We ran HSE06+D3 on TeO2 (Pca2_1) and found that its volume per atom is 14.4 Å3/atom. In experiments on TeO2 (P41212), the volume is 14.66 Å³/atom (diffraction).
When BiAsO3 (P2_1/c) is calculated with an optimally tuned hybrid (PBE-based), the optimally tuned αSR is 22.2 % and the spread Ω of the Wannier function used in the optimal tuning is 1.20 Å².
When Cs3SrSiS4I (P2_1) is calculated with r²SCAN, the density ρ is 3.56 g/cm³, the energy above the convex hull of competing phases is 73 meV atom⁻¹ and the cohesive energy Ec is 3.74 eV atom⁻¹.
When MgIn2Se2I2 (R-3m) (temperature: 300) is calculated with r2SCAN+rVV10, the vdW-corrected r2SCAN phonon thermal conductivity κph in the direction of best heat conduction at room temperature is 6.5 W m⁻¹ K⁻¹, the isotopically pure average lattice thermal conductivity at room temperature (r2SCAN, BTE) is 4.56 W m⁻¹ K⁻¹, the Γ_4ph/Γ_total of heat-carrying phonons at room temperature (r2SCAN, BTE) is 13.0 %, the phonon MFP at 50% of cumulative κL at room temperature from the Boltzmann transport equation with r2SCAN is 31.3 nm, the lattice thermal conductivity along the a axis at room temperature from the Boltzmann transport equation with r2SCAN is 6.48 W m⁻¹ K⁻¹ and the lattice thermal cond. κ_latt ∥ b (T = 300 K, r2SCAN, Boltzmann eq.) is 6.48 W m⁻¹ K⁻¹.